crystal & space group & system & functional & remark & result & experiment \\
\hline
HfNiSi & F-43m & - & SCAN & - & volume per atom 16 A^3/atom & - \\
orthorhombic GePt2Si & Pmn21, no. 31 & biaxially strained by +1% in the (010) plane & r2SCAN+SOC & doubtful: it includes the strain energy of another functional's geometry & strain-induced change in total energy 0.898 meV atom⁻¹ & - \\
MoTe2 & - & sheet & GGA-PBEsol & - & VBM depth below vacuum 4.9 eV & - \\
monoclinic Mo3S7TaTe & Cm, no. 8 & biaxially strained by -1.5% in the (100) plane & r2SCAN+D3(BJ) & - & maximum first-shell bond length around sulfur 2.444 Å; strain perpendicular to the (100) plane 0.571 % & - \\
InGa5N6 & Cm & - & GGA-PBEsol & - & electron effective mass 0.14 m₀ & - \\
cubic CN3Ta4 & Pm-3m, no. 221 & - & SevenNet-l3i5 (machine-learned potential) & - & Voigt–Reuss–Hill shear modulus 79.01 GPa; Young's modulus (Voigt–Reuss–Hill average) 220.2 GPa; single-crystal elastic constant C11 595.3 GPa; single-crystal elastic constant C12 219.8 GPa; single-crystal elastic constant C44 40.28 GPa; polycrystalline Poisson's ratio ν (Hill average) 0.394 & - \\
orthorhombic AlAsInP & Pmm2, no. 25 & +2% uniaxial deformation along [100] & PBE0@PBE & - & calculated bandgap 2.3 eV & - \\
WO3 & Pbca & +1% uniaxial strain along [001] & GGA-PBE & - & volume per atom 14 A^3/atom & unstrained WO3 (P21/c): volume = 13.22 Å³/atom (diffraction) \\
orthorhombic EuSr & Cmmm, no. 65 & - & r²SCAN & - & net spin moment 0.0 μB per atom & - \\
hexagonal Mo5Ni & P-6m2, no. 187 & - & GGA-PBEsol & - & calculated bandgap 0.0 eV & - \\
monoclinic AlGaIn2N4 & Pc, no. 7 & (001) in-plane biaxial strain of +1.6%, no out-of-plane cell relaxation & GGA-PBEsol & - & strain-induced change in total energy 7.437 meV atom⁻¹; average in-plane stress (tensile positive) 6.052 GPa & - \\
rhombohedral Hf3SSe5 & R3, no. 146 & biaxially strained by +0.5% in the (0001) plane & r2SCAN+D3(BJ) & - & strain-induced change in total energy 0.523 meV atom⁻¹; average in-plane stress (tensile positive) 0.752 GPa & - \\